Calculated properties

CdPd15Pt18Se30 (space group P-43m) by DFT (r2SCAN) -> D$_{calc}$ 10.16 g/cc, formation energy ΔE$_{cp}$ relative to the most competing phases 68 meV per atom, E$_{coh}$ per atom 4.08 eV/atom, DOS at E$_F$ 0.43 per eV per atom
Ag$_5$Zn$_4$Al (space group R$\bar{3}$m) by DFT (r2SCAN) -> shear modulus μ 29 GPa, Young's modulus 79 GPa
half-Heusler ZrCoSb (space group F-43m) by DFT (r2SCAN) -> D$_{calc}$ 8.09 g/cc, formation energy ΔE$_{cp}$ relative to the most competing phases -222 meV per atom, E$_{coh}$ per atom 5.09 eV/atom
Nb$_3$SiC$_3$ (space group P6$_3$/mmc) by DFT (r2SCAN) -> phonon-limited resistivity at 300 K along the most conductive direction (r2SCAN) 49.17 μΩ-cm, resistivity ratio of the least conductive to the most conductive direction at the r2SCAN level 1.32, phonon contribution to the resistivity at 77 K (Ziman formula, r2SCAN meta-GGA) 6.42 μΩ-cm, temperature coefficient of the phonon-limited resistivity at 300 K in r2SCAN 0.407 % per K, Drude relaxation time at 300 K (r2SCAN) 6.4 fs, intraband plasma energy at the r2SCAN level 3.79 eV
LaLu$_2$Si$_6$N$_{11}$ (space group P4bm) by DFT (r2SCAN) -> net magnetization 0.0 μ_B/atom
Cd2GaAsS2 (space group Pmn21), (100) surface by r2SCAN+rVV10 -> surface energy 0.7 J/m²
TaGeSi (space group I4mm) by DFT (r2SCAN) -> mean atomic volume 15 Å^3/atom
MgMoSeO$_6$ (space group P2$_1$2$_1$2) by DD-r2SCANH with spin-orbit coupling -> theoretical band gap 5.5 eV
nickel tantalate (NiTa$_2$O$_6$) (space group Pbcn) by derived from displacements and Berry phases for the dielectric response (r2SCAN+U) -> mean polar phonon frequency 244 cm^-1
Rb2BeSnTe4 (space group Fddd), (013) surface by r2SCAN+rVV10 -> surface energy 0.2 J/m²
digallium pentatelluride (Ga$_2$Te$_5$) (space group C2/m), temperature: 600, bands: hse06, carriers: holes, doping: 19 by perturbation theory (r2SCAN) -> ε$_∞$ used in AMSET 12.2
rock-salt cadmium telluride by r2SCAN+rVV10 -> formation energy -0.4 eV/atom; vs measured: CdTe (F-43m): formation enthalpy = -92.47 kJ/mol
Ga$_2$GeSe (space group P$\bar{3}$m1) by hybrid DFT (HSE06) -> mean atomic volume 25 Å^3/atom
Al7O3(PO4)5 (space group C2) by DFT (r2SCAN) -> static k value 5
SbICl2 (space group P21/c) by HSE06+D3 -> mean atomic volume 32 Å^3/atom
K$_3$Cu$_3$P$_2$ (space group R$\bar{3}$m) by r2SCAN+rVV10 -> mean atomic volume 23 Å^3/atom; vs measured: volume = 23.53 Å³/atom (diffraction)